Simulation summary

| crystal | space group | system | theory | average volume per atom [Å³/atom] | experiment |
|---|---|---|---|---|---|
| V2CrTcNiAlB4 | Pmm2 | - | r2SCAN meta-GGA | 9.6 | - |
| Mn₄Cu₂Ga₂N | I4/mmm | - | r2SCAN meta-GGA | 12.9 | - |
| Ti₅Mn₂In₃ | P4/mmm | - | r2SCAN meta-GGA | 17.2 | - |
| SmAgUO₅ | P-1 | - | r2SCAN meta-GGA | 15.2 | - |
| Au₃AlO₄ | P-1 | - | r2SCAN meta-GGA | 12.9 | - |
| HgBeO₂ | I2₁3 | - | r2SCAN+rVV10 | 13.1 | - |
| β-calcium tetraborate | - | - | r2SCAN0 | 7.9 | - |
| Lu4O5 | I212121 | - | r2SCAN meta-GGA | 15.4 | - |
| Cd₄TlBiAs₄ | P2/m | - | r2SCAN+rVV10 | 25.1 | - |
| Ba₂V₂O₅ | P4/mmm | - | r2SCAN meta-GGA | 13.9 | - |
| MoMn₄C₂ | Cmcm | - | r2SCAN meta-GGA | 12.1 | - |
| Fe₂CH₄S₃ | Cmcm | - | r2SCAN+rVV10 | 15.2 | - |
| GeSi₂O₂ | P222₁ | - | r2SCAN meta-GGA | 16.6 | - |
| NaGaCr₂O₄ | I-42m | - | r2SCAN+U | 11.4 | - |
| In₄Si | P2₁/m | - | r2SCAN meta-GGA | 25.8 | - |
| Ba₃Mo₂As₄ | Cm | - | r2SCAN meta-GGA | 30.2 | - |
| NdZr₃Ta₂ | Cmcm | - | r2SCAN meta-GGA | 23.1 | - |
| OsZn3 | P63/mmc | - | r2SCAN meta-GGA | 13.6 | - |
| MoSe | Pmm2 | spin polarisation off | r2SCAN+rVV10 | 19.9 | - |
| FeO | P21/c | - | r2SCAN+U | 12.6 | FeO (R-3m): volume 10.05 Å³/atom (10 K, diffraction) |
| Ca₄Ga₅As | R-3m | - | r2SCAN meta-GGA | 26.5 | - |
| Zn₂Ga₂AlAs₃S₂ | R3m | - | HSE06 hybrid DFT | 21.9 | - |
| TaW2N5 | Pca21 | - | r2SCAN meta-GGA | 10.6 | - |
| TiGe₂N₄ | R-3m | - | r2SCAN meta-GGA | 11.5 | - |